Calculated properties

TiVGe (#139) by DFT (r2SCAN) -> rigidity modulus 66 GPa, Young modulus 175 GPa
W2OsB2 (Immm) by DFT (r2SCAN) -> rigidity modulus 174.4 GPa, Young modulus 450 GPa
GdHfTa3C5 (Cm) by DFT (r2SCAN) -> rigidity modulus 187.4 GPa, Young modulus 453 GPa
BiRuSe (#14) by DFT (r2SCAN) -> rigidity modulus 74 GPa, Young modulus 184 GPa
MgTiB (#194), non-spin-polarized by DFT (r2SCAN) -> rigidity modulus 59 GPa, Young modulus 149 GPa
Gd$_4$Mg$_5$Ag$_7$ (#215) by DFT-PBE -> rigidity modulus 12 GPa, Young modulus 34 GPa
Ba$_6$Pr$_2$Ga$_4$O$_{15}$ (#36), non-spin-polarized by DFT (r2SCAN) -> rigidity modulus 45.7 GPa, Young modulus 118 GPa
ZrOsSi (#189), non-spin-polarized by DFT (r2SCAN) -> rigidity modulus 119 GPa, Young modulus 304 GPa
RbK2Mo3As3 (P2_1/m) by DFT (r2SCAN) -> rigidity modulus 12 GPa, Young modulus 31 GPa
MgPd$_2$Ag (#139) by DFT (r2SCAN) -> rigidity modulus 38 GPa, Young modulus 104 GPa
LuCrB$_4$ (#65), non-spin-polarized by DFT (r2SCAN) -> rigidity modulus 220 GPa, Young modulus 498 GPa
KZr3Te6 (R-3) by r²SCAN+rVV10 -> rigidity modulus 13 GPa, Young modulus 32 GPa
LuNiP (#109) by DFT (r2SCAN) -> rigidity modulus 71 GPa, Young modulus 183 GPa
LiCaP (#194) by DFT (r2SCAN) -> rigidity modulus 45 GPa, Young modulus 106 GPa
RbBeP (P4/nmm) by r²SCAN+rVV10 -> rigidity modulus 22 GPa, Young modulus 51 GPa
TiNi2Rh (P4/mmm) by DFT (r2SCAN) -> rigidity modulus 114 GPa, Young modulus 292 GPa
BaSbO$_2$(OH)$_3$ (#2) by r²SCAN+rVV10 -> rigidity modulus 21 GPa, Young modulus 56 GPa
La$_3$Cr$_2$N$_6$ (#139), non-spin-polarized by DFT-PBE -> rigidity modulus 76 GPa, Young modulus 197 GPa
Hf$_2$TaB$_6$ (#191) by DFT-PBE -> rigidity modulus 226 GPa, Young modulus 528 GPa
Sm$_2$Ni$_3$Zn (#166) by DFT-PBE -> rigidity modulus 30.2 GPa, Young modulus 82 GPa
NiO (Fm-3m) by DFT (r2SCAN) -> rigidity modulus 101 GPa, Young modulus 262 GPa; vs observed: shear modulus 90.8 GPa (at 298 K, from the elastic constants), Young's modulus 231.9 GPa (single crystal, 298 K)
LiCrB4 (P6/mmm) by DFT (r2SCAN) -> rigidity modulus 123 GPa, Young modulus 287 GPa
Ca$_2$Rh$_5$B$_4$ (#69) by DFT-PBE -> rigidity modulus 82.6 GPa, Young modulus 211 GPa
Sr$_3$PtCu$_2$As$_3$ (#189) by r²SCAN+rVV10 -> rigidity modulus 42.5 GPa, Young modulus 107 GPa